Computed values

## AuAs3 (P4/mmm, no. 123)
optB88-vdW results
remark: doubtful
mean density of states in a window of roughly ±0.2 eV centred on E_F: 0.434 states/eV per atom
mean Fermi speed: 11.05 10⁵ m/s

## Au3InSb (P2/m, no. 10)
DFT-PBE results
mean density of states in a window of roughly ±0.2 eV centred on E_F: 0.350 states/eV per atom

## γ′-Ni3Al (Pm-3m)
DFT-r2SCAN results
mean density of states in a window of roughly ±0.2 eV centred on E_F: 0.563 states/eV per atom
mean Fermi speed: 3.159 10⁵ m/s
spin polarization P close to the Fermi level: -61.55 %
largest local spin magnetic moment μ_spin: 0.382 Bohr magnetons
experimental value: ordered moment = 0.075 μB (cubic Cu3Au type (L1_2), for Ni, magnetisation)

## B32 sodium thallide, +1% biaxial strain in the (110) plane
DFT-r2SCAN results
mean density of states in a window of roughly ±0.2 eV centred on E_F: 0.335 states/eV per atom
mean Fermi speed: 6.638 10⁵ m/s